First-principles data

| Crystal | Symmetry | Case | Functional | Computed VBM–CBM gap [eV] | observed |
|---|---|---|---|---|---|
| ordered Ag2SiTe0.5S0.5Se2 | Pmc21 | 2:2 superlattice | mBEEF | 0.93 | - |
| scheelite-type CaMoO4 | I41/a | - | HSE06 | 5.05 | band gap 3.79 eV (tetragonal scheelite, powder, UV-vis diffuse reflectance) |
| WNiRh | Amm2 | 1:1 superlattice | MS-PBEl | 0.00 | - |
| Cu6TiIn | P21/m | 2 + 2 superlattice | HISS | 0.00 | - |
| ScInNb2O8 | P2 | 1:1 superlattice | PBEsol | 2.31 | - |
| RhGe | Pnma | - | HSE06 | 0.00 | band gap 0 eV (B31 (MnP type), a metal, no gap) |
| MnSeTe | - | 2D form, bilayer, 0° twist, Se atop Mn | HSE03 | 0.00 | - |
| Ge2InGaBi2Se2 | P3m1 | 1 + 1 superlattice | HSE06+D3 | 0.68 | - |